First-principles data

[HSE06@PBE] Sb₄S₃Se₃ (Pmc2₁), isolated sheet, 1 layer (remark: doubtful): electron affinity = 4.2 eV
[RPBE] (110)-oriented rutile SnO₂ surface, 6.8 Å film (remark: doubtful: it includes the strain energy of another functional's geometry): surface energy = 0.6 J/m²
[r2SCAN] (100)-oriented ZrCuSiAs surface (P4/nmm), 3.6 Å film: density of states within about 0.2 eV of the Fermi level = 0.589 states/eV per atom
[PBE] 2H-WSSe, isolated sheet, 3 layers (remark: doubtful): ionization potential = 3.7 eV
[PBEsol] CdMnCl4, sheet (remark: doubtful): mean electron mass = 1.00 electron masses
[PBE] Hf3NbC4 (R-3m), (11-20) surface, 4.9 Å film: surface energy = 3.5 J/m²
[PBEsol] RuCu₂Al₆ intermetallic (P3̄m1), neutral Cu vacancy defect (VCu), 36-atom cell: density of states within about 0.4 eV of the Fermi level = 0.362 states/eV per atom
[PBEsol+D3(BJ)] CdZn₃Se₄ (cadmium zinc selenide) (P4̄3m) (remark: doubtful: it includes the strain energy of another functional's geometry): energy of formation = -0.5 eV per atom
[PBE] (0001)-oriented hcp Hf surface, 7.6 Å film: theoretical band gap = 0.0 eV [expt.: bulk Hf (P63/mmc): band gap 0 eV (a metal, no gap)]
[PBEsol] Ti₂SiGe (C2/m): energy of formation = -0.6 eV per atom
[LAK] Y₃InN₄ (yttrium indium nitride) (R3̄m), Y-site Cd (CdY) (site 1 of 2), 1 in 12: theoretical widest gap near the Fermi level = 1.597 eV, theoretical gap between filled and empty levels = 0.000 eV
[r²SCAN+rVV10] GeSb₂Te₄ (R3m): theoretical band gap = 0.2 eV
[PBE] Co₄Cu intermetallic (Immm), (001) slab, 12.2 Å film: work function = 4.0 eV
[r2SCAN] Al₂PAs (Cm), Al-site Cd (CdAl) (site 5 of 6), 8.33% Cd: lattice constant a = 17.48 Å, lattice constant b = 3.914 Å, lattice constant c = 7.927 Å, mean distance from the doped site to its 4 nearest neighbours = 2.578 Å, change in volume per atom = 1.609 %
[HSE06@PBE] 3R-MoS₂ (R3m), isolated sheet, 2 layers (remark: doubtful): ionization potential = 5.6 eV [expt.: MoS2 (2H monolayer, P63/mmc): ionisation energy 6.02 eV (monolayer, UPS)]
[r2SCAN] (110)-oriented rock-salt YSb surface, 6.5 Å film: density of states within about 0.2 eV of the Fermi level = 0.318 states/eV per atom
[r2SCAN] In₂GaAlP₄ (indium gallium aluminum phosphide) (R3m), neutral P vacancy defect (VP) (next to 1 Ga and 3 In), 32-atom cell (remark: doubtful): net spin moment of the cell = 0.443 μB, largest spin moment on one atom = 0.041 μB
[PBE] Ni₂GeSi (P2₁): density of states within about 0.2 eV of the Fermi level = 0.397 states/eV per atom
[PBE+U] VF₄ (vanadium fluoride), isolated sheet: ionization potential = 9.3 eV
[r²SCAN+rVV10] CdI2-type PtSe₂, isolated sheet, 2 layers: ionization potential = 5.1 eV
[PBE] SiO2 (Cc): lattice constant a = 5.117 Å, lattice constant b = 8.798 Å, lattice constant c = 8.428 Å, density = 2.104 g/cm³, mean distance to the nearest neighbour = 1.621 Å, β of the conventional cell = 91.37 ° [expt.: a = 18.49, b = 4.991 Å (single crystal, single-crystal X-ray diffraction, on the paper's own axes), density 2.27 g/cm³ (tridymite (monoclinic))]
[PET-MAD-S 1.6 (machine-learned potential)] Al₈As₃PSb₄ (I4̄m2): energy of formation = -0.4 eV per atom
[MS2] ZrTiSn2S4Se4, sheet (remark: doubtful: it includes the strain energy of another functional's geometry): energy of mixing from TiSnS2Se2 and ZrSnS2Se2 as such sheets = 2.944 meV/atom
[r²SCAN+D3(BJ)] (112̄0)-oriented CdHgSTe surface (P3m1), 8.7 Å film: electron affinity = 4.3 eV
[RPBE] W₂Ni intermetallic (I4/mmm), (110) slab, 9.0 Å film: surface energy = 2.5 J/m²
[r²SCAN+SOC] Pb3Si2C (I-4m2): density of states within about 0.4 eV of the Fermi level = 0.185 states/eV per atom
[PBE] (110)-oriented InSb-I surface, 4.6 Å film: ionization potential = 4.7 eV [expt.: ionisation energy 4.77 eV (single crystal, (110) face, 300 K, p-type, 5e14 cm-3, photoelectric emission)]
[r2SCAN] ZrTaSi₂ (zirconium tantalum silicide) (R3̄m): lattice constant a = 3.719 Å, lattice constant c = 18.23 Å
[LDA] (101̄0)-oriented B4 ZnO surface, 11.2 Å film: ionization potential = 6.2 eV [expt.: ionisation energy 7.82 eV ((10-10) face)]
[PBEsol] Ge₃SnSi₂N₈ (Pm): mean distance from Si to its 4 nearest neighbours = 1.769 Å, mean distance from Sn to its 4 nearest neighbours = 1.986 Å
[HSE03] PbSiO₃ (Cm): theoretical band gap = 0.2 eV
[LDA] (112̄0)-oriented CdSnSeTe surface (R3m), 6.4 Å film (remark: doubtful: it includes the strain energy of another functional's geometry): surface energy = 0.4 J/m²